Computed values

Compound & Symmetry & Case & Theory & Remark & Result & experimental value \\
\hline
InAlPSb & Pmm2, #25 & - & DFT-r2SCAN & - & lattice parameter a 4.251 Å; unit-cell edge length b 4.252 Å; lattice parameter c 18.06 Å & - \\
copper zirconium telluride (Cu₂ZrTe₃) & C2/m, #12 & substitutional phosphorus on the tellurium site (next to 2 Cu and 2 Zr), 1/12 substitution & DFT-r2SCAN & - & lattice parameter a 20.42 Å; unit-cell edge length b 4.050 Å; lattice parameter c 7.311 Å; ⟨dNN⟩ (dopant site, 4-fold coordination) 2.415 Å; volume change per atom -2.185 % & - \\
In₃Se₂S₂ & R3m, #160 & substitutional nitrogen on the sulfur site (site 1 of 2), 1/8 substitution & DFT-r2SCAN & - & lattice parameter a 7.838 Å; lattice parameter c 19.65 Å; ⟨dNN⟩ (dopant site, 4-fold coordination) 2.245 Å; volume change per atom -3.763 % & - \\
tin oxide (Sn₅O₆) & P2₁/c, #14 & substitutional thallium on the tin site (site 1 of 3), Tl doping level: 10% & r2SCAN+rVV10 & - & lattice parameter a 12.93 Å; unit-cell edge length b 4.906 Å; lattice parameter c 5.961 Å; ⟨dNN⟩ (dopant site, 6-fold coordination) 2.252 Å; volume change per atom -0.299 % & - \\
zirconium boride (Zr₂B) & R-3m, #166 & substitutional carbon on the boron site, 1/8 substitution & DFT-r2SCAN & - & lattice parameter a 3.185 Å; lattice parameter c 34.50 Å; ⟨dNN⟩ (dopant site, 3-fold coordination) 1.819 Å; volume change per atom -1.070 % & - \\
Sr₂ZnO₂I₂ & C2/m, #12 & substitutional aluminum on the zinc site, 1/6 substitution & DFT-HSE06 & - & lattice parameter a 11.59 Å; unit-cell edge length b 4.175 Å; lattice parameter c 8.704 Å; ⟨dNN⟩ (dopant site, 2-fold coordination) 1.720 Å; volume change per atom 0.976 % & - \\
La-Y-Sc compound LaY₂Sc₂ & - & (101) film, roughly 12 angstroms thick, using the ordered phase's crystallographic axes & DFT-PBEsol & - & lattice parameter a 9.123 Å; unit-cell edge length b 9.783 Å; average nearest-neighbor distance ⟨dNN⟩ 3.175 Å; thickness t measured between outermost atomic centres 10.61 Å & - \\
Pd-Ni compound Pd₃Ni₇ & P-6m2, #187 & substitutional iron on the nickel site (site 2 of 4), Fe doping level: 4.76% & DFT-r2SCAN & - & lattice parameter a 2.597 Å; lattice parameter c 20.79 Å; ⟨dNN⟩ (dopant site, 12-fold coordination) 2.535 Å; volume change per atom 0.021 % & - \\
titanium manganese antimonide (TiMnSb) & Pnma, #62 & - & DFT-r2SCAN & doubtful & lattice parameter a 6.856 Å; unit-cell edge length b 3.989 Å; lattice parameter c 8.047 Å; volumetric mass density 6.777 g cm⁻³; average nearest-neighbor distance ⟨dNN⟩ 2.729 Å; shortest interatomic distance 2.664 Å & - \\
Cu4TlS3 & P4/mmm & - & DFT-r2SCAN & - & lattice parameter a 3.857 Å; lattice parameter c 9.413 Å & a = 3.864 Å (4 K, neutron powder diffraction) \\
silver indium telluride (AgInTe₂) & P2₁, #4 & - & DFT-r2SCAN & - & lattice parameter a 7.903 Å; unit-cell edge length b 7.548 Å; lattice parameter c 9.187 Å; volumetric mass density 5.792 g cm⁻³; average nearest-neighbor distance ⟨dNN⟩ 2.774 Å; interaxial angle β in the conventional cell 90.19 deg & AgInTe2 (chalcopyrite, I-42d): density 6.12 g/cm³ (X-ray) \\
Na2PbMnCl6 & R3 & Cr substituting for Mn, 1 in 4 & DFT-r2SCAN & - & lattice parameter a 6.907 Å; lattice parameter c 18.65 Å; ⟨dNN⟩ (dopant site, 6-fold coordination) 2.508 Å; volume change per atom -0.246 % & - \\
L12 TiRh₃ & - & substitutional silver on the rhodium site, 1/24 substitution & DFT-r2SCAN & - & lattice parameter a 3.829 Å; ⟨dNN⟩ (dopant site, 12-fold coordination) 2.748 Å; volume change per atom 0.663 % & - \\
Ca-Nb-Rh compound CaNbRh & P4/nmm, #129 & - & DFT-r2SCAN & - & lattice parameter a 3.229 Å; lattice parameter c 12.37 Å & - \\
SrNi2Si2N & I4/mmm & - & DFT-r2SCAN & - & lattice parameter a 3.827 Å; lattice parameter c 11.83 Å & - \\
hexagonal WO₃ & P6/mmm, #191 & - & DFT-r2SCAN & - & lattice parameter a 7.381 Å; lattice parameter c 3.797 Å & a = 7.298, c = 3.899 Å (diffraction) \\